Lattice constant c: theory against experiment

RbInMo2O8 (P-3m1): calculated: DFT-r2SCAN 7.597 Å; DFT-HSE06 7.78 Å | lab: 7.623 Å (diffraction)
MnAu (P4/mmm): calculated: DFT-r2SCAN 3.211 Å | lab: 3.14 Å (B2, tetragonally deformed); 3.126 Å (tetragonal); 3.15 Å (tetragonally distorted CsCl type, phase stable below 600 C)
MAX-phase Ta2GaC: calculated: DFT-PBE 13.63 Å; DFT-PBEsol 13.5 Å; DFT-r2SCAN 13.56 Å | lab: 13.57 Å (X-ray diffraction)
Na4IrO4 (I4/m): calculated: DFT-PBE 4.762 Å; DFT-PBEsol 4.7 Å | lab: 4.725 Å (tetragonal, 300 K, powder XRD)
PuAsTe (P4/nmm): calculated: DFT-PBEsol 8.656 Å | lab: 9.067 Å (ZrSiS type)
URu3B2 (P6/mmm): calculated: DFT-PBEsol 2.94 Å | lab: 2.96 Å (diffraction)
LuFe2B2 (I4/mmm): calculated: DFT-PBE 9.253 Å | lab: 9.288 Å (ThCr2Si2 type, 298 K)
TiGeSb (P4/nmm): calculated: DFT-PBEsol 8.146 Å | lab: 8.214 Å (295 K, diffraction)
α-KrF2: calculated: HSE06+D3 6.584 Å; r2SCAN+D3(BJ) 6.494 Å | lab: 6.489 Å (single crystal, 148 K, single-crystal X-ray diffraction)
Pt8In2As (P4/mmm): calculated: DFT-PBE 11.29 Å; DFT-r2SCAN 11.2 Å | lab: 11.113 Å (powder diffraction); 11.079 Å (tetragonal)
ErTiGe (P4/nmm): calculated: DFT-PBEsol 7.623 Å | lab: 7.548 Å (polycrystal, 295 K, powder X-ray diffraction); 7.522 Å (diffraction)
CH4N2O (P4/nmm): calculated: r2SCAN+D3(BJ) 5.542 Å | lab: 5.551 Å; 5.57 Å (tetragonal, 298 K)